Simulation summary

BaMg2Au2 in I4/mmm | WC (remark: doubtful: it includes the strain energy of another functional's geometry) | formation energy: -0.63 eV per atom
C7Br9N in Fdd2 | r²SCAN+D3(BJ) | mass per unit volume: 3.396 g cm⁻³ | avg. NN distance rNN: 1.683 Å | cell parameter a: 17.37 Å | cell parameter along the b axis: 19.15 Å | unit cell dimension c: 9.612 Å | average distance from the Br site to its first coordination shell: 1.931 Å
C4H4TlI3N2 in P-1, -1.5% uniaxial strain along [010] | HSE06+D3(BJ) | mean atomic volume: 19.9 A^3/atom
niobium subcarbide in P-3m1 | PET-OMat-S (machine-learned potential) | mean atomic volume: 14.3 A^3/atom
SrZn5Bi4 in P-3m1 | HSE06 (remark: doubtful: it includes the strain energy of another functional's geometry) | formation energy: -0.13 eV per atom
Ta2Fe3Co in R-3m, collinear up-up-down state | r2SCAN | net magnetization: 0.26 Bohr magnetons per atom
Mn2IrRu2PtAl2 in P-4m2 | HSEsol | net magnetization: 0.94 Bohr magnetons per atom
PtCu in P213 | PBEsol | Poisson's ratio (Voigt–Reuss–Hill average): 0.490 | polycrystalline longitudinal sound velocity: 3.739 km s⁻¹ | speed of sound (shear waves, polycrystal): 0.517 km s⁻¹ | elastic-constant Debye temperature TD: 73.83 K; vs experimental value: PtCu (R-3m): Debye temperature = 313.6 K (calorimetric, specific heat below 30 K)
TaRh3 in P63/mmc | PBEsol | C33: 554.8 GPa | C44: 129.7 GPa | Poisson's ratio (Voigt–Reuss–Hill average): 0.280 | polycrystalline longitudinal sound velocity: 5.880 km s⁻¹ | speed of sound (shear waves, polycrystal): 3.251 km s⁻¹ | elastic-constant Debye temperature TD: 445.0 K
WSi8 in I4/mmm | SG4 | formation energy: 0.14 eV per atom
Li2CdSiS2Se2 in Cc, -0.75% biaxial strain in the (001) plane | GLLB-SC | calculated lowest direct bandgap: 3.572 eV
Ba4SiBr4 in C2/m | LDA (remark: doubtful: it includes the strain energy of another functional's geometry) | formation energy: -1.93 eV per atom
MgHg3STe3 in Amm2 | PET-OMat-S (machine-learned potential) | bulk modulus B: 36 GPa
Y4Co4InGa in C2, spin polarisation off | PBEsol | mean atomic volume: 18.4 A^3/atom
MnPd4Pt in C2/m | PBEsol | calculated bandgap energy: 0.00 eV
ordered Sc2Te0.5Se2.5 in C2, +1.2% uniaxial deformation along [100] | PBEsol | hole conductivity effective mass (directional harmonic mean): 0.309 m0 | strain energy per atom: 0.683 meV/atom | stress along the uniaxial loading direction (positive for tension): 0.778 GPa
CoAl2 in I4/mmm, on the lattice of RuAl2 | SCAN | electronic DOS in a window of about ±0.2 eV centered on the Fermi energy: 0.153 states/eV per atom | average vF: 6.798 10⁵ m/s | spin polarisation in the vicinity of the Fermi level: 85.46 % | largest atomic spin magnetic moment: 1.125 μ_B
Zr2VSi2 in P4/mbm | r2SCAN | mean atomic volume: 16.9 A^3/atom
Co2NiAl in P4/mmm | MACE-MPA-0 (machine-learned potential) | mean atomic volume: 11.3 A^3/atom
Hf5ZrZn2O2 in Amm2, at 8 GPa | r2SCAN | largest Zr–ligand distance in the first coordination shell: 2.253 Å | relative volume variation: -4.524 %
AgZrP2 in P4/nmm | HSE06 | calculated bandgap energy: 0.00 eV
Al2Te5 in C2/m | BLYP (remark: doubtful: it includes the strain energy of another functional's geometry) | formation energy: -0.11 eV per atom
HfTiPd2Ni2Al2 in Pmn21, under biaxial strain of +1% in the (001) plane | r2SCAN | cell parameter a: 4.384 Å | cell parameter along the b axis: 8.800 Å | unit cell dimension c: 6.032 Å | mass per unit volume: 8.714 g cm⁻³ | avg. NN distance rNN: 2.603 Å | shortest Al nearest-neighbour distance: 2.587 Å
NaYSn2O6 in P4/mmm, keeping the NaLaSn2O6 lattice | r2SCAN | electron effective mass m*: 0.24 m0